Simulation summary

Crystal  Space group  System  Theory  Remark  Result  measured
LaYAlGaO6  R3  -1.5% biaxial strain in the (0001) plane  PBE0@PBE  -  theoretical bandgap 7.29 eV  -
cubic pyrochlore Ca2Ta2O7  -  -  PBEsol  -  mean atomic volume 12.9 Å^3/atom  volume 12.67 Å³/atom (diffraction)
TiCl4  P2/c  -  LDA  doubtful  directional harmonic mean hole mass ⟨1/m_h*⟩⁻¹ 0.973 m0  -
Ag3Zn3CdSn  Pmm2  -  PBEsol  -  lattice parameter a 3.098 Å; lattice constant b 8.505 Å; c 5.414 Å; D_calc 8.740 g cm⁻³; average distance from each atom to its closest neighbor 2.726 Å; minimum first-shell coordination distance d_min of Sn 3.016 Å  -
α-Al  -  -  PBE+D3(BJ)  doubtful  average electron speed at the Fermi level 14.64 10⁵ m/s  -
Co3NiSi8  Pmmm  (001) in-plane biaxial strain of +2%  PBEsol  -  mean atomic volume 12.9 Å^3/atom  -
Fe2PtNi  Pmmm  -1.2% strain applied along the [010] axis  PBEsol  -  first-shell Pt bond distance (max.) 2.619 Å; strain averaged over the two transverse directions 0.411 %  -
ordered W0.75Mo0.25O3  Cmmm  -  LDA  -  lattice parameter a 7.571 Å; lattice constant b 15.14 Å; c 3.786 Å; D_calc 6.423 g cm⁻³; average distance from each atom to its closest neighbor 1.891 Å  -
Zr2Nb3CN4  Immm  -  PET-OMAD-S (machine-learned potential)  -  ΔE_f -1.34 eV/atom  -
B2NAs  P-4m2  -  HSEsol  -  theoretical E_g^dir 0.648 eV  -
Mg3Sb2  Pn-3m  -  r2SCAN  -  mean atomic volume 29.0 Å^3/atom  Mg3Sb2 (P-3m1): volume 26.18 Å³/atom (diffraction)
Sc2AlN3  Immm  -  PBEsol  doubtful  conduction-band effective mass 0.30 m0  -
Tl2SnPbI6  P4/m  -  PBE  -  ΔE_f -0.69 eV/atom  -
Ga2BP3  Imm2  -  PBEsol  without LO-TO splitting  highest optical phonon frequency at Γ 695 1/cm  -
Na3PS4  I-43m  +4.5% axial strain along [111] at fixed cross-section  PBEsol  -  lowest zone-center optical phonon frequency (negative if imaginary) 55.65 1/cm; direction-averaged optical dielectric constant 4.240; direction-averaged n(0) 2.059; Δn (n_e − n_o) -0.012  -
ZrMoN2  R-3m  under 10 GPa  PBEsol  -  theoretical bandgap 0.00 eV  -
AlGa2PAs2  Imm2  -  PBE  doubtful  direction-averaged optical dielectric constant 11.60; direction-averaged n(0) 3.405  -
Cs4HFBr2  Cmmm  -  HSEsol  -  theoretical bandgap 4.05 eV  -
ordered In0.5Al0.5P  P3m1  +3% axial strain along [1-100] at fixed cross-section  HSE06@PBE  -  theoretical E_g^dir 1.885 eV  In0.5Al0.5P (zincblende random alloy, F-43m): smallest direct gap 2.6 eV (film, low-temperature optical absorption)
ordered Ba0.5Ca0.5NbO3  P4/mmm  -  MACE-MPA-0 (machine-learned potential)  -  B_0 170 GPa  -
ordered YScAl0.5In0.5N3  P2/m  (001) in-plane biaxial strain of -4.5%  PET-OMAD-S+D3(BJ) (machine-learned potential)  -  mean atomic volume 11.0 Å^3/atom  -
hcp Ag  P63/mmc  (0001) in-plane biaxial strain of -2.4%  r2SCAN  without LO-TO splitting  highest optical phonon frequency at Γ 162 1/cm  -
ordered SnS0.5Se0.5  R-3m  -1.5% (11-20) biaxial strain, out-of-plane dimension fixed  PBEsol  -  strain energy E_s 4.860 meV atom⁻¹; average in-plane stress (σ_xx + σ_yy)/2 (tensile > 0) -2.082 GPa  -
SrSi  Cmcm  on the lattice of CaSi  PBE  -  density of electronic states g(E) within roughly 0.2 eV on either side of the Fermi level 0.343 states/eV per atom; average electron speed at the Fermi level 3.608 10⁵ m/s  -
ordered InGa0.5Al0.5O3  R3  under 2.5 GPa  PBE  -  mean atomic volume 10.8 Å^3/atom  -
Heusler LiAg2Sn  Fm-3m  -  optB88-vdW  -  mean atomic volume 18.6 Å^3/atom  volume 17.90 Å³/atom (293 K, diffraction)
ordered SnS0.75SeTe0.25  P3m1  -  rev-vdW-DF2  -  mean atomic volume 25.7 Å^3/atom  -
TaWSSe3  P3m1  +1.5% biaxial strain in the (0001) plane, other dimensions held  PBE+D3(BJ)  -  average distance from each atom to its closest neighbor 2.535 Å; minimum first-shell coordination distance d_min of W 2.447 Å; first-shell W bond distance (max.) 2.563 Å  -
Ba3SrZr2O8  Amm2  +3% uniaxial strain along [001], other dimensions held  mBJ  doubtful  conduction-band effective mass 0.65 m0  -
Co  Fm-3m  -  WC  -  magnetic moment 1.58 μB/atom  saturation moment per atom 1.75 μB (fcc)
Ti3TaNb2C6  P2/m  +3% shear strain between [100] and [001]  r2SCAN  -  average distance from each atom to its closest neighbor 2.179 Å; minimum first-shell coordination distance d_min of Ti 2.169 Å; first-shell Ti bond distance (max.) 2.249 Å  -
CdHg4ZnTe6  Cm  -  HSE03  -  theoretical E_g^dir 0.430 eV  -